DFT results

formula & symmetry & system & method & computed VBM–CBM gap [eV] & measured \\
\hline
4H-Cu(0001) surface & - & 14.7-Å-thick slab & PBE+D4 & 0.00 & bulk Cu (Fm-3m): band gap 0 eV (a metal, no gap) \\
Ag₅PS₄ICl & Pm & - & r2SCAN & 1.63 & - \\
BaIr2P2 & I4/mmm & - & PBEsol & 0.00 & - \\
orthorhombic ZnSiN₂(010) surface & Pna2₁ & 9.4-Å-thick slab & PBEsol & 2.52 & - \\